DFT results

crystal & symmetry & case & experimental value & method & volume [Å³/atom] \\
\hline
trigonal Sn$_{3}$GeSi$_{2}$ & No. 156 & (10$\bar{1}$0) plane strained biaxially by +0.5% & - & PBE & 28.7 \\
rhombohedral WSrBa$_{2}$O$_{6}$ & No. 148 & uniaxially strained by +0.5% along [0001] & - & r²SCAN & 15.9 \\
La2MnTiO6 & P4/mmm & - & - & CHGNet 0.3.0 (machine-learned potential) & 12.6 \\
tetragonal Ru$_{2}$PbSrO$_{6}$ & No. 121 & (110) plane strained biaxially by +1% & - & MACE-MPA-0 (machine-learned potential) & 12.8 \\
HCdOCl & P63mc & - & volume 14.87 Å³/atom (diffraction) & PBE & 16.1 \\
β-germanium(IV) nitride & No. 176 & - & - & LAK & 12.5 \\
hexagonal SnWS$_{4}$ & No. 187 & under an applied pressure of 1.5 GPa & - & optB88-vdW & 20.0 \\
rhombohedral GeSi$_{3}$ & No. 160 & - & - & PBE & 21.3 \\
orthorhombic W$_{2}$CrCN$_{2}$ & No. 38 & uniaxially strained by +0.5% along [100] & - & PET-OMat-S (machine-learned potential) & 9.8 \\
rhombohedral Pb$_{5}$C$_{3}$Ge$_{2}$ & No. 160 & - & - & PBE & 24.0 \\
cubic carbon & No. 227 & (001) plane strained biaxially by -1% & unstrained C (Fd-3m): volume 5.67 Å³/atom (323 K, diffraction) & GFN1-xTB (tight binding) & 5.5 \\
Fe2Ni & P-3m1 & - & - & MEAM (force field) & 11.6 \\